{"formula": "hexagonal close-packed Al", "xc": "CHGNet 0.3.0 (machine-learned potential)", "volume [Å³/atom]": 16.6, "measured": "Al (Fm-3m): volume 16.60 Å³/atom (diffraction)"}
{"formula": "cubic CsPbBr3", "xc": "PBE+D3(BJ)", "volume [Å³/atom]": 41.7, "measured": "volume 40.45 Å³/atom (diffraction)"}
{"formula": "monoclinic As4S3Se3", "sg": "Cm", "xc": "PBE+D3(BJ)", "volume [Å³/atom]": 21.7}
{"formula": "tetragonal InTe", "sg": "I4/mcm", "xc": "DFT-PBE", "volume [Å³/atom]": 33.7, "measured": "InTe (Fm-3m): volume 29.22 Å³/atom (diffraction)"}
{"formula": "Cu3VSe3S", "sg": "R3m", "xc": "DFT (LDA)", "volume [Å³/atom]": 19.6}
{"formula": "cubic Al3GaN4", "sg": "Pm-3m", "xc": "DFT-PBEsol", "volume [Å³/atom]": 8.6}
{"formula": "monoclinic LiCaHSiO4", "sg": "P2_1", "xc": "DFT-PBEsol", "volume [Å³/atom]": 10.7}
{"formula": "tetragonal ZnCdTe2", "sg": "P-4m2", "xc": "PET-OMAD-S (machine-learned potential)", "volume [Å³/atom]": 31.0}
{"formula": "orthorhombic ThGe2", "sg": "Cmmm", "xc": "DFT-r2SCAN", "volume [Å³/atom]": 23.5}
{"formula": "GeCO4", "sg": "P1", "xc": "MACE-MPA-0 (machine-learned potential)", "volume [Å³/atom]": 13.2}
{"formula": "Mg2AsBr", "sg": "R-3m", "xc": "SevenNet-0 (machine-learned potential)", "volume [Å³/atom]": 23.1}
{"formula": "CuPt-ordered In2AsSb", "sg": "R3m", "xc": "MACE-MPA-0 (machine-learned potential)", "volume [Å³/atom]": 33.0}